r2SCAN run on RbLiGeF6 in P312, applied [0001]–[1-100] shear of +1.2% finished: total energy per atom referenced to zero strain = 0.108 meV/atom, tangential stress = 0.186 GPa
PBEsol run on OsSe2 in Pa-3 finished: ΔHf = -0.2 eV per atom; vs lab value: formation enthalpy -136 kJ/mol (powder, 298 K, torsion effusion decomposition pressures)
r2SCAN run on Sr2CdP2 in Cmc21 finished: atomic volume = 27 Å^3/atom
HSE06 run on Tl2H2I3Br in Fmm2, +0.5% (001) biaxial strain finished: theoretical band-gap energy = 3.0 eV
r2SCAN run on Na2CdCl4 in Cmmm, on the lattice of Na2CdBr4 finished: static relative permittivity = 8
r2SCAN run on Al3InAsSb3 in Cm finished: atomic volume = 29 Å^3/atom
HSE06 run on Nb3Au2 in I4/mmm, -2.4% (001) biaxial strain finished: atomic volume = 17 Å^3/atom; vs lab value: unstrained Nb3Au2 (I4/mmm): volume 17.34 Å³/atom (diffraction)
PET-OMat-S (machine-learned potential) run on Zn2GeSiN4 in I-42m, -1% uniaxial strain along [001] finished: total energy per atom referenced to zero strain = 0.617 meV/atom, uniaxial stress (+ tensile, − compressive) = -1.862 GPa
r2SCAN run on Cu2GeSTe2 in Imm2, -1.5% axial strain in the [001] direction (remark: without LO-TO splitting) finished: highest-frequency Γ mode without LO–TO splitting = 285 cm-1
HSE06 run on CdAlGaSe3Te in P1 (remark: doubtful: it includes the strain energy of another functional's geometry) finished: E_mix (ref. CdGa2Se3Te and CdAl2Se3Te, both P1) = 1.917 meV/atom
v2-sregTM run on RbPtO6Cl in P312, +1% axial strain in the [0001] direction finished: theoretical band-gap energy = 1.9 eV
HSE06 run on K2Sb2STe2Se in P1 finished: atomic volume = 37 Å^3/atom
SOGGA run on ScLiS2 in P3m1 (remark: doubtful: it includes the strain energy of another functional's geometry) finished: ΔHf = -1.7 eV per atom
HSE06 run on InAl3Ga3P4Sb3 in Cm finished: theoretical minimum direct band gap = 0.979 eV
HSE06+D3(BJ) run on TiNBr in R-3m (remark: without LO-TO splitting) finished: highest-frequency Γ mode without LO–TO splitting = 682 cm-1
rigid-ion Morse (force field) run on ilmenite ZnSnO3, +1.2% axial strain in the [0001] direction (remark: without LO-TO splitting) finished: highest-frequency Γ mode without LO–TO splitting = 748 cm-1
r2SCAN run on Cs2AgBiCl6 double perovskite in Fm-3m finished: atomic volume = 32 Å^3/atom; vs lab value: volume 31.43 Å³/atom (293 K, diffraction)
r2SCAN run on Rh in P6_3/mmc finished: ⟨vF⟩ = 4.302 10⁵ m/s
HSE06 run on Sr2Cu2Al in Immm finished: density of states N(E) averaged over approximately EF ± 0.2 eV = 0.459 states/eV per atom, Voigt–Reuss–Hill shear modulus = 17.94 GPa, isotropic Young's modulus in the Voigt–Reuss–Hill (VRH) scheme = 45.24 GPa, νH = 0.261, longitudinal sound speed in the polycrystalline material = 3.617 km/s, isotropic aggregate VS = 2.056 km/s
HSE06 run on TiIn3 in I4/mmm finished: ΔHf = -0.1 eV per atom
r2SCAN run on K2Ca2BiAs in P4mm (remark: doubtful) finished: direction-averaged hole mass mh (harmonic mean) = 1.864 m₀
LDA run on TiIrPt2 in P4/mmm finished: atomic volume = 14 Å^3/atom
HSE06 run on BeCu2SnSe4 in I-4 finished: ΔHf = -0.5 eV per atom
HSE06 run on NaLi2BiI6 in R3, +1.5% (0001) biaxial strain finished: theoretical band-gap energy = 3.4 eV
evGW@r²SCAN run on ZrSSe in Pnma finished: theoretical band-gap energy = 1.5 eV; vs lab value: ZrSSe (alloy, P-3m1): band gap 1.32 eV (optical absorption)
CHGNet 0.3.0 (machine-learned potential) run on SrVO2 in R-3m (remark: not the ground state) finished: elastic modulus C44 = 65.38 GPa, νH = 0.254, longitudinal sound speed in the polycrystalline material = 5.807 km/s, isotropic aggregate VS = 3.334 km/s, ΘD (elastic) = 462.1 K
PBEsol run on ZnCdSn2P3As in P1, +2% (001) biaxial strain, out-of-plane dimension fixed finished: total energy per atom referenced to zero strain = 8.378 meV/atom, average in-plane normal stress (+ tensile, − compressive) = 2.644 GPa
r²SCAN+D4 run on Rb2Mg2H4ClF in I4/mmm finished: atomic volume = 16 Å^3/atom
BEEF-vdW run on Li6Ag2B in Fm-3m, lattice parameters set to Pd6Ag2B values finished: density of states N(E) averaged over approximately EF ± 0.2 eV = 0.415 states/eV per atom
HSE06 run on LiMn3S4F2 in P-3m1 finished: magnetic moment per atom = 1.2 Bohr magnetons per atom
PBEsol run on Ag2CdSiTe4 in I-42m (remark: doubtful: the gap is so narrow that the bands may be inverted) finished: average electron effective mass = 0.04 m₀
TM run on KNaCa2Cl2Br4 in Amm2 finished: direction-averaged hole mass mh (harmonic mean) = 1.400 m₀